At the HSE level, a neutral H interstitial in Ga4Al4P7As [P1] (32-atom cell, from the pure elements) (remark: doubtful: it includes the strain energy of another functional's geometry) shows a formation energy of 2.2 eV.
According to HSE, the neutral point defect $\mathrm{V_{O}}$ (6-fold site) in orthorhombic Cs$_2$ZrO$_3$ [Cmcm] (36-atom cell, from the pure elements) (remark: doubtful: it includes the strain energy of another functional's geometry) has a formation energy of 6.3 eV.
At the HSE level, NaNiO6I [P312] shows a calculated band gap of 3.3 eV.
At the r²SCAN level, Co substituting for Ir in Sc2Ir [Fd-3m] (1 in 8) shows a lattice constant a of 12.24 Å, a mean distance from the doped site to its 12 nearest neighbours of 2.919 Å and a change in volume per atom of -0.901 %.
According to PET-OMat-S (machine-learned potential), Ba2ThAg2Se5 [C2/m] has a formation energy of -1.4 eV/atom.
According to r²SCAN+D3(BJ)-ATM, the (010) surface of Au3Sn2Sb [C2/c] (8.5 Å film) has a density of states within about 0.2 eV of the Fermi level of 0.443 states/eV per atom.
At the PBE0 level, trigonal Ga$_5$Al$_3$Se$_4$S$_4$ [P3m1] shows a calculated widest gap near the Fermi level of 2.332 eV and a calculated gap between filled and empty levels of 2.332 eV.
At the GGA-PBEsol level, hexagonal Ir$_3$Co$_{11}$ [P$\bar{6}$m2] shows a lattice constant a of 2.569 Å and a lattice constant c of 28.02 Å.
At the GGA-PBEsol level, β-Al$_2$TiO$_5$ [Cmcm] shows a calculated band gap of 3.0 eV.
According to r²SCAN, the point defect $\mathrm{Pb_{Al}}$ (6-fold site) in theta-Al$_2$O$_3$ (1 in 12) has a net spin moment of the cell of 1 μB and a largest spin moment on one atom of 0.289 μB.
According to r²SCAN+SOC, the (11$\bar{2}$0) surface of rhombohedral Sc$_2$Zr$_3$Zn$_2$ [R3m] (9.5 Å film) (remark: doubtful: the average over energy may be far from the value at the Fermi level itself, and can even change the other way) has a density of states within about 0.2 eV of the Fermi level of 0.982 states/eV per atom.
Experimentally, KI (Fm-3m) has a band gap of 6.2 eV (rocksalt). At the DFT-LDA level, NaCl-type KI shows a calculated band gap of 3.9 eV.
At the N12 level, monoclinic CaRhZn [C2/m] shows a density of states within about 0.4 eV of the Fermi level of 0.576 states/eV per atom.
According to GGA-PBEsol, monoclinic Hf$_8$Zr$_3$TiN$_4$ [C2/m] has a density of states within about 0.4 eV of the Fermi level of 0.662 states/eV per atom and an energy of mixing from Hf2TiN and Hf2ZrN in the Immm structure of 16.33 meV/atom.
At the HSEsol level, the (11$\bar{2}$0) surface of trigonal Cs$_2$PbF$_6$ [P$\bar{3}$m1] (6.4 Å film) shows a calculated band gap of 6.0 eV.
According to GGA-PBEsol, the point defect $\mathrm{Te_{Br}}$ in tetragonal K$_2$PtBr$_4$ [P4/mmm] (1 in 16) (remark: doubtful: the result may have an error that comes from the set-up or the analysis) has a largest spin moment on one atom of 0.303 μB.
Experimentally, Bi2Se3 (R-3m) has a band gap of 0.29 eV. At the HSE level, Bi2Se3 [R-3c] shows a calculated smallest direct gap of 1.546 eV.
At the HSE level, the point defect $\mathrm{Pd_{Ta}}$ in cubic Ta [Im$\bar{3}$m] (1 in 32) (remark: doubtful: it includes the strain energy of another functional's geometry) shows a substitution energy of -0.8 eV.
According to HSE, a neutral Ti-on-Ta antisite (site 2 of 3) in Ta2TiC3 [Pmmm] (48-atom cell, from the pure elements) (remark: doubtful: it includes the strain energy of another functional's geometry) has a formation energy of -0.5 eV.
At the HSE level, the (11$\bar{2}$0) surface of hexagonal CaAuAs [P6$_3$mc] (6.6 Å film) shows an electron affinity of 3.0 eV.
At the HSE level, Nb substituting for Sn in CoSn2 [I4/mcm] (25% Nb) shows a density of states within about 0.4 eV of the Fermi level of 0.415 states/eV per atom.
At the GGA-PBEsol level, the neutral point defect $\mathrm{V_{Au}}$ in orthorhombic NbRuAu [Cmcm] (36-atom cell) shows a density of states within about 0.4 eV of the Fermi level of 0.578 states/eV per atom.
At the r²SCAN+D3(BJ) level, the point defect $\mathrm{In_{Sn}}$ in trigonal Hf$_2$SnS$_3$Se$_3$ [P3m1] (1 in 4) shows a lattice constant a of 3.704 Å, a lattice constant c of 18.00 Å, a mean distance from the doped site to its 6 nearest neighbours of 2.618 Å and a change in volume per atom of -0.939 %.
According to PBEsol+DMFT, K substituting for Rb in RbMgCrF6 [P312] (16.7% K) has a largest lasting moment of a d shell in the paramagnet of 2.929 μB and a largest instantaneous moment of a d shell of 3.012 μB.
According to r²SCAN, the point defect $\mathrm{Cd_{Zn}}$ in orthorhombic CoPdZnO$_4$ [Imma] (1 in 4) (remark: doubtful) has a net spin moment of the cell of 0.003 μB and a spin polarisation near the Fermi level of 32.53 %.
At the GGA-PBEsol level, the point defect $\mathrm{Mn_{Ru}}$ in monoclinic OsRuP$_4$ [P2/m] (1 in 8) shows a substitution energy of 0.7 eV.
At the SCAN+rVV10 level, the point defect $\mathrm{Sn_{Se}}$ in rhombohedral Ag$_3$NO$_3$Se [R3c] (1 in 4) (remark: doubtful: it includes the strain energy of another functional's geometry) shows a substitution energy of -0.2 eV.
According to HSE, a neutral S vacancy (site 3 of 6) in a sheet of Hf2S3Se (36-atom cell) has an ionization energy of 4.7 eV.
At the HISS level, trigonal La$_2$GeI$_2$ [P$\bar{3}$m1] shows a calculated smallest direct gap of 0.891 eV and a hole mass (harmonic mean over directions) of 0.742 m_e.
At the HSE level, tetragonal Ir$_5$InAl$_4$ [P4/mmm] shows a calculated band gap of 0.0 eV.
At the optB88-vdW level, the point defect $\mathrm{Hf_{Zr}}$ (6-fold site) in tetragonal Zr$_3$Ge$_2$ [P4/mbm] (16.7% Hf) shows a density of states within about 0.4 eV of the Fermi level of 0.727 states/eV per atom.
According to GGA-PBEsol, the (10-10) surface of Mn2ZnC [P63/mmc] (4.9 Å film) (remark: doubtful) has a spin polarisation near the Fermi level of 5.98 %.